Crystal	Symmetry	Case	Method	Calculated band gap [eV]	observed
Nb2O5	P2/m	-	HSE06@PBE	3.53	band gap 3.1 eV (monoclinic, powder, diffuse reflectance spectroscopy)
tetragonal lead zirconate	I4/m	-	DFT (PBE)	2.46	-
trigonal ordered AlSe0.75S0.25	P3m1	-	DFT-LDA	1.14	-
monoclinic Zn2InAl3O8	Cm	-4.5% equibiaxial strain in (010)	optB88-vdW	2.50	-
triclinic ZrSi2GeO8	P-1	-	PBE0	5.20	-
orthorhombic ordered Cd0.5Zn0.5F2	Cmmm	under uniaxial strain of -1% in the [100] direction	GW (G0W0 from PBE)	6.02	-
C15 TiCo2	Fd-3m	+3% uniaxial strain along [001]	optB88-vdW	0.00	-
orthorhombic TaW	Cmmm	under uniaxial strain of +2% in the [010] direction	DFT (PBEsol)	0.00	-
trigonal GaB2PAs2	P3m1	-	GW (G0W0 from PBE)	1.27	-
GeSe2	-	sheet, on the lattice of TiSe2	DFT (PBE)	0.00	-
rhombohedral Li2TaNbO6	R-3	+3% equibiaxial strain in (0001)	DFT (PBEsol)	2.62	-
orthorhombic ordered Mg0.5Zn0.5O	Pmc21	-	GW (G0W0 from PBEsol)	3.83	Mg0.5Zn0.5O (alloy): band gap 4.5 eV (film)